In the lab, the (110) surface of AlSb (F-43m) shows an ionisation energy of 5.22 eV ((110) face). With LDA, we obtain for zinc-blende AlSb(110) surface (t_film = 19.8 Å) an E_vac − E_VBM of 5.03 eV.
With GGA-PBE, we obtain for Pb4SnSe4Te(11-20) surface (R3m, no. 160) (t_film = 8.7 Å) an E_vac − E_VBM of 4.52 eV.